DFT results

DFT-PBEsol run on famatinite (Cu3S4Sb) finished: cell volume per atom = 19.1 A^3/atom; vs expt.: volume = 19.55 Å³/atom (diffraction)
PET-OMAD-S (machine-learned potential) run on InGa3N3As [P3m1] finished: cell volume per atom = 14.9 A^3/atom
DFT (LDA) run on ZrTiSe4 [I-4m2], +1.5% biaxial strain in the (001) plane finished: cell volume per atom = 23.2 A^3/atom; vs expt.: unstrained ZrTiSe4 (P2/m): volume = 23.13 Å³/atom (diffraction)
DFT-PBEsol run on ordered Ge1.5Si1.5N4 [P-6], -3% isotropic strain within the (0001) plane finished: cell volume per atom = 10.9 A^3/atom
rev-vdW-DF2 run on AlBiSb2Te6 [R3m] finished: cell volume per atom = 31.7 A^3/atom
MACE-MPA-0 (machine-learned potential) run on MgO2Sn [P4/mmm] finished: cell volume per atom = 13.9 A^3/atom
DFT-PBEsol run on AlCTaTi [P-3m1], -3% isotropic strain within the (0001) plane finished: lattice strain perpendicular to the (0001) planes = 1.793 %
SevenNet-0 (machine-learned potential) run on Mg2Zn3O5 [Cm] (remark: without LO-TO splitting) finished: ω_max(Γ) = 553 cm-1
SevenNet-0 (machine-learned potential) run on InN8Sc6Y [C2/m] finished: bulk elastic modulus = 194 GPa
HSE06@PBE run on ordered CdSe0.5Te0.5 [P3m1] finished: calculated bandgap = 0.83 eV
PBE+U run on Ba2Ge2NiO7 [P21212] finished: calculated E_CBM − E_VBM over the mesh k-points only (may exceed the true E_g, taken as 0 if below 0.1 eV) = 3.04 eV
DFT (LDA) run on Sc2YGa3N6 [Cm] (remark: doubtful: it includes the strain energy of another functional's geometry) finished: enthalpy of formation = -1.16 eV per atom